Simulation summary

CdGe2 in R-3m, #166 was studied in PBEsol (remark: doubtful), where its volume equals 22.0 Å³ per atom.
ZrHf3C3N in Amm2, #38 was studied in PBEsol, where its volume equals 12.2 Å³ per atom.
Zn5Ag in Cmmm, #65 (-1.5% [010] uniaxial strain) was studied in HSE06, where its volume equals 15.3 Å³ per atom.
Ti6O in P-31m, #162 (+1% [0001] uniaxial strain) was studied in PBEsol, where its volume equals 14.9 Å³ per atom. In the lab, unstrained Ti6O (P-31m) shows a volume of 15.43 Å³/atom (diffraction).
Al2CrNb3B2 in P3m1, #156 was studied in HSE06, where its volume equals 14.1 Å³ per atom.
CaF2 in P63/mmc (at 4 GPa) was studied in HSE06, where its volume equals 11.7 Å³ per atom. When CaF2 (Fm-3m) at ambient pressure is measured, the volume is 13.59 Å³/atom (298 K, diffraction).
BeMg3S4 in I-42m was studied in r2SCAN, where its volume equals 20.3 Å³ per atom.
Pb2Ge3C in P3m1, #156 was studied in HSE06, where its volume equals 24.2 Å³ per atom.